Crystal; Space group; Case; measured; Method; Remark; Result
FePd6Sb; P4/mmm; +3% biaxial strain in the (001) plane; -; r2SCAN meta-GGA; -; "density of states within about 0.2 eV of the Fermi energy 0.572 states/eV per atom; spin polarization near E_F -38.06 %; largest local spin magnetic moment μ_spin 3.577 μ_B"
ordered Cs2AgP0.5As0.5; Amm2; +1.6% biaxial strain in the (100) plane, other dimensions held; -; revPBE0; -; theoretical VBM–CBM gap 2.41 eV
AlNbC2; P4/mmm; -; -; PBEsol+SOC; -; theoretical VBM–CBM gap 0.00 eV
Ta3VC4; Pm-3m; -; -; MS2; -; density of states within about 0.2 eV of the Fermi energy 0.427 states/eV per atom
Sn3GeSi2; C222; -; -; SCAN; -; "hole effective mass (harmonic mean over directions) 0.048 mₑ; relative energy vs. I-4m2 ordering -0.152 meV per atom"
cubic perovskite NaNbO3; -; at 4 GPa; -; HSE06 hybrid DFT; doubtful; hole effective mass (harmonic mean over directions) 1.471 mₑ
KLiCrO4; I-4; -; -; r2SCAN+rVV10; doubtful: it includes the strain energy of another functional's geometry; formation energy per atom -2.07 eV per atom
ZnAuSb; P63mc; -; -; HSE06 hybrid DFT; -; theoretical VBM–CBM gap 0.00 eV
ordered Hg0.5Cd0.5S0.75Te0.25; P4mm; -; -; GGA-PBEsol; -; theoretical VBM–CBM gap 0.00 eV
Hf2MnAu9; P4/mmm; -; -; GGA-PBEsol; -; lowest zone-centre optic mode frequency (negative when imaginary) 19.03 1/cm
La4Ni3PtO10; P-1; -3% biaxial strain in the (001) plane; -; HSEsol; -; largest local spin magnetic moment μ_spin 1.709 μ_B
Mg2Hf2Pt4SbAs3; C2; -; -; optPBE-vdW; -; cell volume per atom 20.4 Å³ per atom
LiYbTe2; R-3m; -; -; BEEF-vdW; -; Θ_D (elastic) 196.4 K
MgBeZn4S6; Cm; -; -; PET-MAD-S 1.6 (machine-learned potential); -; "Hill-averaged shear modulus G_H 34.08 GPa; modulus of elasticity (Hill average) 88.73 GPa; Poisson's ratio (Hill) 0.302; longitudinal wave velocity of the polycrystalline aggregate 5.840 km s⁻¹; transverse wave speed c_T in a polycrystalline solid 3.111 km s⁻¹; Θ_D (elastic) 386.8 K"
ZrS; P63mc; -; ZrS (P4/nmm): volume = 19.88 Å³/atom (diffraction); GGA-PBEsol; -; cell volume per atom 20.9 Å³ per atom
Ni2Ge; P63/mmc; -0.8% uniaxial strain along [11-20]; -; rSCAN; -; density of states within about 0.2 eV of the Fermi energy 0.580 states/eV per atom